DFT results

crystal  space group  case  experiment  functional  remark  result
FeCo2Pt  P-6m2  on the lattice of FeCo2Ni  -  DFT-PBEsol  -  ⟨ρλ⟩ (orientational average) 5.449 10⁻¹⁶ Ω m²; product of resistivity and electron mean free path in the ab plane 5.011 10⁻¹⁶ Ω m²; ρλ along the c-axis 6.605 10⁻¹⁶ Ω m²
Co1 Fe3  Pm-3m  -  -  DFT-PBEsol  doubtful: the cells may be in different spin or electronic states, so their differences needn't come from the stated change  ⟨ρλ⟩ (orientational average) 3.845 10⁻¹⁶ Ω m²
NiPd  R-3m  -  -  DFT-PBEsol  -  ⟨ρλ⟩ (orientational average) 4.848 10⁻¹⁶ Ω m²; product of resistivity and electron mean free path in the ab plane 4.883 10⁻¹⁶ Ω m²; ρλ along the c-axis 4.778 10⁻¹⁶ Ω m²
L12 Pt3In  -  -  Debye temperature 272 K (Cu3Au type, calorimetric, extrapolated to 0 K)  DFT-PBE  -  ⟨ρλ⟩ (orientational average) 9.797 10⁻¹⁶ Ω m²; ν (Hill average) 0.352; aggregate compressional wave velocity VP 4.023 km/s; polycrystalline transverse sound velocity 1.921 km/s; Debye temperature (elastic) 252.2 K
CdAg2Ge  Fm-3m  -  -  DFT-PBE  -  ⟨ρλ⟩ (orientational average) 11.35 10⁻¹⁶ Ω m²
Al3 Co1 Ni1 Ru1  P4mm  on the lattice of RuIrNiAl3  -  DFT-PBE  -  ⟨ρλ⟩ (orientational average) 14.82 10⁻¹⁶ Ω m²; product of resistivity and electron mean free path in the ab plane 11.86 10⁻¹⁶ Ω m²; ρλ along the c-axis 29.63 10⁻¹⁶ Ω m²
Mo1 N3 Ta2  P-62m  -  -  DFT-PBE  -  ⟨ρλ⟩ (orientational average) 11.53 10⁻¹⁶ Ω m²; product of resistivity and electron mean free path in the ab plane 15.59 10⁻¹⁶ Ω m²; ρλ along the c-axis 7.574 10⁻¹⁶ Ω m²
Ca1 Pb3  Pm-3m  -  -  DFT-PBEsol  -  ⟨ρλ⟩ (orientational average) 21.42 10⁻¹⁶ Ω m²; ν (Hill average) 0.311; aggregate compressional wave velocity VP 2.687 km/s; polycrystalline transverse sound velocity 1.407 km/s; Debye temperature (elastic) 152.9 K
Al2 Co1 Ti1  R3m  on the lattice of CoCuAl2  -  DFT-PBEsol  -  ⟨ρλ⟩ (orientational average) 8.242 10⁻¹⁶ Ω m²; product of resistivity and electron mean free path in the ab plane 8.210 10⁻¹⁶ Ω m²; ρλ along the c-axis 8.307 10⁻¹⁶ Ω m²; spin polarization near the Fermi level -3.60 %
SrSi2  P-3m1  -  -  DFT-PBE  -  ⟨ρλ⟩ (orientational average) 35.51 10⁻¹⁶ Ω m²; product of resistivity and electron mean free path in the ab plane 31.15 10⁻¹⁶ Ω m²; ρλ along the c-axis 49.27 10⁻¹⁶ Ω m²; ν (Hill average) 0.246; aggregate compressional wave velocity VP 5.450 km/s; polycrystalline transverse sound velocity 3.164 km/s
Al1 Co1 Ti2  R3m  on the lattice of CoCu2Al  -  DFT-PBE  -  ⟨ρλ⟩ (orientational average) 12.09 10⁻¹⁶ Ω m²; product of resistivity and electron mean free path in the ab plane 10.01 10⁻¹⁶ Ω m²; ρλ along the c-axis 20.70 10⁻¹⁶ Ω m²
Hf2CN  P4/mmm  -  -  DFT-PBE  -  ⟨ρλ⟩ (orientational average) 11.32 10⁻¹⁶ Ω m²; product of resistivity and electron mean free path in the ab plane 11.62 10⁻¹⁶ Ω m²; ρλ along the c-axis 10.78 10⁻¹⁶ Ω m²; ν (Hill average) 0.196; aggregate compressional wave velocity VP 6.280 km/s; polycrystalline transverse sound velocity 3.862 km/s
N1 Ti1 W1  P3m1  -  -  DFT-PBEsol  -  ⟨ρλ⟩ (orientational average) 10.01 10⁻¹⁶ Ω m²; product of resistivity and electron mean free path in the ab plane 10.33 10⁻¹⁶ Ω m²; ρλ along the c-axis 9.432 10⁻¹⁶ Ω m²; ν (Hill average) 0.279; aggregate compressional wave velocity VP 6.375 km/s; polycrystalline transverse sound velocity 3.531 km/s
hcp Co  P63/mmc  -  Co (P63/mmc): product of resistivity and mean free path 12.2 10⁻¹⁶ Ω m² (film, by Fuchs' model, Fuchs-Sondheimer fit of resistivity against thickness)  DFT-PBEsol  -  ⟨ρλ⟩ (orientational average) 6.055 10⁻¹⁶ Ω m²; product of resistivity and electron mean free path in the ab plane 7.055 10⁻¹⁶ Ω m²; ρλ along the c-axis 4.717 10⁻¹⁶ Ω m²
Al1 Cu1 Ir1  F-43m  -  -  DFT-PBEsol  doubtful  ⟨ρλ⟩ (orientational average) 14.85 10⁻¹⁶ Ω m²
Ag1 Al2 Co2  R-3m  -  -  DFT-PBEsol  -  ⟨ρλ⟩ (orientational average) 10.31 10⁻¹⁶ Ω m²; product of resistivity and electron mean free path in the ab plane 8.986 10⁻¹⁶ Ω m²; ρλ along the c-axis 14.60 10⁻¹⁶ Ω m²
hcp Mg  -  -  Poisson's ratio 0.3 (acoustic wave velocities), longitudinal speed of sound 5.7 km/s (298 K), transverse speed of sound 3.06 km/s  vdW-DF2  -  ⟨ρλ⟩ (orientational average) 9.086 10⁻¹⁶ Ω m²; product of resistivity and electron mean free path in the ab plane 9.611 10⁻¹⁶ Ω m²; ρλ along the c-axis 8.190 10⁻¹⁶ Ω m²; ν (Hill average) 0.268; aggregate compressional wave velocity VP 5.856 km/s; polycrystalline transverse sound velocity 3.297 km/s
AuCu3-type YSn3  -  -  Debye temperature 210 K (calorimetric)  DFT-PBE  -  ⟨ρλ⟩ (orientational average) 9.392 10⁻¹⁶ Ω m²; ν (Hill average) 0.364; aggregate compressional wave velocity VP 3.375 km/s; polycrystalline transverse sound velocity 1.560 km/s; Debye temperature (elastic) 175.8 K
FeNi  P3m1  -  -  DFT-PBE  -  ⟨ρλ⟩ (orientational average) 7.659 10⁻¹⁶ Ω m²; product of resistivity and electron mean free path in the ab plane 6.493 10⁻¹⁶ Ω m²; ρλ along the c-axis 11.95 10⁻¹⁶ Ω m²